Simulation summary

Ag3NbS3Se (R3m), on the lattice of Ag3VS3Se / r2SCANh+SOC / calculated minimum direct energy gap 2.741 eV
CsIrTe2 (R-3m) / HSE06 / calculated minimum direct energy gap 1.605 eV
orthorhombic lanthanum tantalate, +1.5% biaxial strain in the (100) plane / DD-RSH-CAM / calculated minimum direct energy gap 6.571 eV
ordered ZnS0.75Te0.125Se0.125 (Pm, no. 6) / r2SCAN+D3(BJ)-ATM / calculated minimum direct energy gap 2.339 eV
Hg3HfTi2N6 (C2/m, no. 12) / RS-DDH / calculated minimum direct energy gap 1.720 eV
Au2HgSnSSe3 (Cm, no. 8), on the lattice of Ag2HgSnSSe3 / r²SCAN (remark: doubtful: this method may have relaxed the cell to another structure than the given one) / calculated minimum direct energy gap 0.547 eV
MgCdZnTe3 (Imm2, no. 44) / HISS+SOC / calculated minimum direct energy gap 2.220 eV
bromine pentafluoride (Cmc21, no. 36) / rev-vdW-DF2 / calculated minimum direct energy gap 3.870 eV
K3H2Cl (P-3m1, no. 164) / HSE06 / calculated minimum direct energy gap 4.945 eV
carbon (Fd-3m, no. 227), +2.4% biaxial strain in the (110) plane, other dimensions held / CAM-B3LYP / calculated minimum direct energy gap 9.543 eV / elastic strain energy 25.00 meV per atom / mean in-plane stress (negative in compression) 28.78 GPa; vs experiment: unstrained C (Fd-3m): smallest direct gap 7.3 eV (ultraviolet reflectance with Kramers-Kronig analysis)
BaMn2Bi2 (I4/mmm, no. 139), at 0.5 GPa / HSE06 / calculated minimum direct energy gap 0.950 eV / largest local spin magnetic moment μ_spin 4.379 Bohr magnetons; vs experiment: BaMn2Bi2 (ThCr2Si2-type, I4/mmm) at ambient pressure: ordered moment 3.83 μB (single crystal, for Mn, 4 K, single-crystal neutron diffraction)
BeCdSe2 (Pmc21, no. 26) / HSE06 / calculated minimum direct energy gap 2.501 eV / direction-averaged hole mass mh (harmonic mean) 0.431 m0
Ba3As2O8 (R-3m, no. 166) / DD-RSH-CAM / calculated minimum direct energy gap 8.549 eV
InAl2N3 (Imm2, no. 44) / HSEsol / calculated minimum direct energy gap 2.955 eV
ordered In0.25Ga0.75N (P-4m2, no. 115) / vdW-DF-C09 / calculated minimum direct energy gap 0.896 eV; vs experiment: In0.25Ga0.75N (alloy, wurtzite, P63mc): band gap 2.71 eV (film, spectroscopic ellipsometry)
ordered In0.25Al0.75P0.25As0.75 (Pmm2, no. 25), at 2 GPa / HSE06 / calculated minimum direct energy gap 2.016 eV
Cs2ScInTe4 (C2, no. 5) / HSE06 / calculated minimum direct energy gap 2.709 eV
GaHI (Immm, no. 71) / TASK / calculated minimum direct energy gap 3.077 eV
RbNaMgO2 (C2/c, no. 15), +3% biaxial strain in the (001) plane / r²SCAN / calculated minimum direct energy gap 3.221 eV
ordered Mg0.5Hg0.5Te (I-42d, no. 122), at 3 GPa / WC / calculated minimum direct energy gap 0.922 eV
Cs2Cd2SSe2 (C2/m, no. 12), on the lattice of Rb2Cd2SSe2 / PBEsol / calculated minimum direct energy gap 1.462 eV
MgHg2Se3 (Cmc21, no. 36) / BLYP (remark: doubtful: the gap is so narrow that the bands may be crossed or inverted) / calculated minimum direct energy gap 0.072 eV
Cd3BiI3 (Pm, no. 6) / HSE06 / calculated minimum direct energy gap 0.741 eV / direction-averaged hole mass mh (harmonic mean) 0.151 m0
Ca2Ag2SeTeF2 (P4mm, no. 99), on the lattice of Sr2Ag2SeTeF2 / PBE0 / calculated minimum direct energy gap 2.200 eV